Calculated properties

ThRuI (P-3m1) by r2SCAN meta-GGA => volume 32 Å³ per atom
SnBa₄S₅ (I4) by r2SCAN+rVV10 => volume 31 Å³ per atom
GaCs₃F₆ (C2/m) by r2SCAN+rVV10 => volume 20 Å³ per atom [measured: GaCs3F6 (Fm-3m): volume 21.08 Å³/atom (diffraction)]
AlMg₂SbN₄ (Pc) by r2SCAN+rVV10 => volume 13 Å³ per atom
GdOs2 (P63/mmc) by r2SCAN meta-GGA => volume 18 Å³ per atom [measured: volume 18.05 Å³/atom (diffraction)]
Al₂YLuO₆ (P2₁/m) by GGA-PBE => volume 10 Å³ per atom
Hf₃N₄ (trihafnium tetranitride) (Cmmm) by GGA-PBE => volume 13 Å³ per atom [measured: Hf3N4 (I-43d): volume 10.75 Å³/atom (diffraction)]
MnMgO₃ (R3c) by r2SCAN meta-GGA => volume 9 Å³ per atom
Fe7Ge (Im-3m) by r2SCAN meta-GGA => volume 12 Å³ per atom
Be₁₆Ni₇Zr₆ (Fm3̄m) by r2SCAN meta-GGA => volume 11 Å³ per atom
CoCs₃Cl₅ (I4/mcm) by r2SCAN+rVV10 => volume 33 Å³ per atom [measured: volume 33.17 Å³/atom (10 K, diffraction)]
RaLiSeF (R3̄m) by r2SCAN+rVV10 => volume 25 Å³ per atom
ScLuSrO₄ (Cmc2₁) by r2SCAN meta-GGA => volume 13 Å³ per atom
Ga₅PtHf (P4/mmm) by r2SCAN meta-GGA => volume 17 Å³ per atom
GdLiO₂ (Pnma) by GGA-PBE => volume 13 Å³ per atom
VCuRb₂S₄ (Fddd) by r2SCAN meta-GGA => volume 37 Å³ per atom
CrInFeF₆ (I4̄m2) by r2SCAN+U => volume 14 Å³ per atom
Au₂Cs₃I (Cmmm) by r2SCAN+rVV10 => volume 41 Å³ per atom
Pt₂Zr₃ (P4₂/mnm) by r2SCAN meta-GGA => volume 20 Å³ per atom
Eu₄Rb₃Cs₅Cl₁₆ (Pmc2₁) by r2SCAN+rVV10 => volume 37 Å³ per atom
K4Al6O11 (R3) by r2SCAN meta-GGA => volume 12 Å³ per atom
Nb₅C₄S (R3m) by GGA-PBE => volume 13 Å³ per atom
MnPt(CN)3 (C2/m) by r2SCAN meta-GGA => volume 15 Å³ per atom
Nd₂O₆ (R3̄c) by r2SCAN meta-GGA => volume 13 Å³ per atom